DFT results

Crystal	Symmetry	System	Theory	Remark	Result	experimental value
SnCu	P6/mmm	-	PET-OMat-S (machine-learned potential)	-	enthalpy of formation 0.04 eV atom⁻¹	-
Cr2Ta2C3	C2/m, #12	-	HISS	-	V/N 10.6 Å³ per atom	-
V6AlSb	Pm-3, #200	-	DFT (r2SCAN)	-	computed energy band gap 0.00 eV	-
δ′-NbN	P63/mmc, #194	-	DFT (r2SCAN)	-	enthalpy of formation -1.31 eV atom⁻¹	NbN (hexagonal): formation enthalpy = -56.8 kcal/mol
Cu3NbSe3Te	R3m, #160	-	hybrid DFT (HSE06)	-	computed minimum direct band gap 2.519 eV	-
scheelite-type BaMoO4	-	-	PET-OMAD-S (machine-learned potential)	without LO-TO splitting	highest optical phonon frequency at Γ 877 cm^-1	highest zone-centre phonon = 892 cm⁻¹ (spontaneous Raman)
Zr2MoAg	P4/mmm, #123	-	DFT (PBEsol)	-	elastic modulus C13 106.3 GPa; elastic modulus C33 148.2 GPa; elastic modulus C44 31.47 GPa; isotropically averaged Drude plasma energy 4.707 eV; in-plane Drude plasma frequency 4.487 eV; free-carrier plasma energy in the c direction 5.119 eV	-
Al3InP3Sb	Pmm2, #25	-	hybrid DFT (HSE06)	-	V/N 23.7 Å³ per atom	-
SnMgSe2	P63mc, #186	-	BEEF-vdW	-	computed energy band gap 1.14 eV	-
Pd4Au	Immm, #71	biaxially strained by +1% in the (010) plane	DFT (r2SCAN)	without LO-TO splitting	highest optical phonon frequency at Γ 198 cm^-1	-
ZrPtSe3Te	P3m1, #156	-	rVV10	-	lowest optical phonon frequency at Γ (imaginary shown as negative) 26.71 cm^-1	-
KAgO2	Pmmm, #47	-	DFT-LDA	-	computed minimum direct band gap 1.125 eV	-
CsNS3	R3m	-	DFT (r2SCAN)	-	V/N 29.1 Å³ per atom	-
InGa5Te3Se3	Cm, #8	-1% uniaxial strain parallel to [010]	PET-OMAD-S+D3(BJ) (machine-learned potential)	without LO-TO splitting	highest optical phonon frequency at Γ 288 cm^-1	-
NbRhCu4	F-43m, #216	-	DFT (PBEsol)	without LO-TO splitting	highest optical phonon frequency at Γ 396 cm^-1	-
ZnP2	Pna21, #33	-	r²SCAN+rVV10	-	me* 0.48 m_e	-
chalcopyrite ZnSnN2	-	+1% uniaxial strain parallel to [001]	PET-MAD-S 1.6 (machine-learned potential)	-	V/N 13.5 Å³ per atom	-
NbAgCu4	F-43m, #216	-	DFT-LDA	-	density of states N(E) averaged over approximately EF ± 0.2 eV 0.448 states/eV per atom	-
Cu2Al2SeS3	Pm, #6	-	DFT (r2SCAN)	-	hole effective mass mh* harmonically averaged over directions 1.081 m_e; highest zone-center phonon frequency of the computed cell 500.4 cm^-1; energy relative to the composition-weighted average of CuAlSe2 and CuAlS2 in their P42/m forms 0.614 meV atom⁻¹	-
Al2TeSe	P-6m2, #187	-	PET-OMAD-S+D3(BJ) (machine-learned potential)	without LO-TO splitting	highest optical phonon frequency at Γ 444 cm^-1	-
GaAl2Sb3	Cmc21, #36	-	DFT (r2SCAN)	-	enthalpy of formation -0.25 eV atom⁻¹	-
In3NSb2	I-4m2	-	HSEsol	-	density of states N(E) averaged over approximately EF ± 0.2 eV 0.118 states/eV per atom	-
V6MoRh	Cmmm	-	DFT (PBEsol)	-	elastic Debye temperature θD 448.2 K	-
NbMo2Ir	Ama2, #40	-	PET-OMAD-S (machine-learned potential)	-	V/N 15.6 Å³ per atom	-